DFT-r2SCAN run on ZrW₃GeSi₇ (space group I4mm, no. 107) (remark: doubtful: it includes the strain energy of another functional's geometry) finished: enthalpy of formation = -0.21 eV atom⁻¹
DFT-PBEsol run on ScAlO₃ (scandium aluminate) (space group R3c, no. 161) finished: enthalpy of formation = -3.34 eV atom⁻¹
PBE+D3(BJ) run on WNbS2Se2 (space group P-6m2) finished: enthalpy of formation = -0.85 eV atom⁻¹
AM05 run on VTiCN (space group P4/mmm, no. 123) (remark: doubtful: it includes the strain energy of another functional's geometry) finished: enthalpy of formation = -1.14 eV atom⁻¹
DFT-PBE run on NiWTi₂Si₄ (space group Pm, no. 6) (remark: doubtful: it includes the strain energy of another functional's geometry) finished: enthalpy of formation = -0.38 eV atom⁻¹
SevenNet-0+D3(BJ) (machine-learned potential) run on YAlO₃ (yttrium orthoaluminate) (space group P3m1, no. 156) finished: enthalpy of formation = -3.10 eV atom⁻¹; vs measured: YAlO3 (perovskite, Pnma): formation enthalpy = -1813.4 kJ/mol (298 K)
DFT-PBE run on MoReO₆ (space group P4/mmm, no. 123) (remark: doubtful) finished: enthalpy of formation = -1.77 eV atom⁻¹
DFT-PBE run on NbHfC₂ (space group Fd3̄m, no. 227) finished: enthalpy of formation = -0.84 eV atom⁻¹
DFT-PBEsol run on In₂AlP₂Bi (space group P3m1, no. 156) (remark: doubtful: it includes the strain energy of another functional's geometry) finished: enthalpy of formation = -0.11 eV atom⁻¹
DFT-PBE run on Pd₇IrGe₂Si₆ (space group Pm, no. 6) finished: enthalpy of formation = -0.53 eV atom⁻¹
WC run on Al₄P₃As (space group Amm2, no. 38) (remark: doubtful: it includes the strain energy of another functional's geometry) finished: enthalpy of formation = -0.55 eV atom⁻¹
DFT-PBE run on CaAl2ZrO6 (space group R32) finished: enthalpy of formation = -3.03 eV atom⁻¹
rVV10 run on BN (boron nitride) (space group P6̄m2, no. 187) finished: enthalpy of formation = 1.34 eV atom⁻¹; vs measured: BN (hexagonal, P63/mmc): formation enthalpy = -59.97 kcal/mol, or -1.3 eV/atom (298 K, fluorine combustion calorimetry)
PBE+U run on Li2Mn3RhO8 (space group R-3m) finished: enthalpy of formation = -1.93 eV atom⁻¹
AM05 run on CoNi2Si (space group Fm-3m) (remark: doubtful: it includes the strain energy of another functional's geometry) finished: enthalpy of formation = -0.34 eV atom⁻¹
DFT (LDA) run on Sb₃B₅N₈ (space group P3m1, no. 156) finished: enthalpy of formation = -0.03 eV atom⁻¹
DFT (LDA) run on Sn₄S₅Se₃ (space group Cm, no. 8), Cm chemical order, 46% hetero-pairs (remark: doubtful: it includes the strain energy of another functional's geometry) finished: enthalpy of formation = -0.44 eV atom⁻¹
SCAN run on PbCsI₂Br perovskite (space group P4/mmm, no. 123) (remark: doubtful: it includes the strain energy of another functional's geometry) finished: enthalpy of formation = -1.34 eV atom⁻¹
DFT-PBE run on HfZr₂O₆ (space group Immm, no. 71) (remark: doubtful: it includes the strain energy of another functional's geometry) finished: enthalpy of formation = -3.38 eV atom⁻¹
PET-OMAD-S (machine-learned potential) run on TiSiC₂ (space group P3m1, no. 156) finished: enthalpy of formation = -0.11 eV atom⁻¹
MS2 run on HfTiO₄ (hafnium titanate) (space group P4̄m2, no. 115) (remark: doubtful: it includes the strain energy of another functional's geometry) finished: enthalpy of formation = -3.20 eV atom⁻¹; vs measured: HfTiO4 (orthorhombic alpha-PbO2 type, disordered, Pbcn): formation enthalpy = -2034 kJ/mol (powder, 298 K, oxide-melt solution calorimetry with tabulated oxide enthalpies)
PBE+U run on Sn₃NiSr₅O₁₂ (space group P31m, no. 157) finished: enthalpy of formation = -2.56 eV atom⁻¹
PET-OMat-S (machine-learned potential) run on ScTi3N4 (space group Pm-3m) finished: enthalpy of formation = -1.81 eV atom⁻¹
MACE-MPA-0 (machine-learned potential) run on Sc2TaNbO8 (space group C2) finished: enthalpy of formation = -3.24 eV atom⁻¹